formula & space group & functional & shear modulus [GPa] & Young's modulus [GPa] & measured \\
\hline
InGaHf₂Se₆ & P3m1 & r2SCAN+rVV10 & 22 & 53 & - \\
Nb2PtTe4 & C2/m & r2SCAN & 29 & 77 & - \\
KNi₁₀Ge₅ & P4/m & r2SCAN & 38 & 95 & - \\
CaAg₂Sn₂Cl₈ & Pnn2 & r2SCAN+rVV10 & 6 & 15 & - \\
cubic tin monotelluride & - & r2SCAN & 31 & 75 & shear modulus 20.8 GPa (isotropic average of measured elastic constants), Young's modulus 51.2 GPa (ultrasonic pulse echo) \\
Ce₃Ni₃Sb₄ & I4̄3d & r2SCAN+rVV10 & 61 & 153 & - \\
pyrochlore lanthanum cerate & - & r2SCAN+rVV10 & 66 & 171 & - \\
Rh₃Cu & P4/nmm & r2SCAN & 125 & 320 & - \\
Li4Mn2V3Sb3O16 & Cm & r2SCAN+U & 51 & 133 & - \\
LaNi2Ru3 & P6/mmm & r2SCAN & 53 & 144 & - \\
KHf₂Ti₃C₄O₂ & P3̄m1 & r2SCAN & 133 & 322 & - \\
CaY2AlO5Cl & P4/nmm & r2SCAN+rVV10 & 62 & 150 & - \\
HfZr₂TiSi₆Se₂ & Pmma & r2SCAN & 73 & 174 & - \\
Na₅Ca₇Co₄N₁₂ & C2 & r2SCAN & 35 & 90 & - \\
Fe3AlGeSi2 & Pmma & r2SCAN & 122 & 305 & - \\
Ti₄CuO₂ & P6₃/mmc & r2SCAN & 63 & 170 & - \\